Calculated properties

- Al1 Cu1 (P6/mmm, No. 191): optB86b-vdW energy of formation -0.13 eV/atom; vs measured: Al1 Cu1 (C2/m): formation enthalpy = -9.5 kcal/mol (298 K)
- chalcopyrite MgSiAs₂: PBEsol+D3(BJ)-ATM calculated smallest direct gap 0.965 eV; vs measured: band gap = 1.83 eV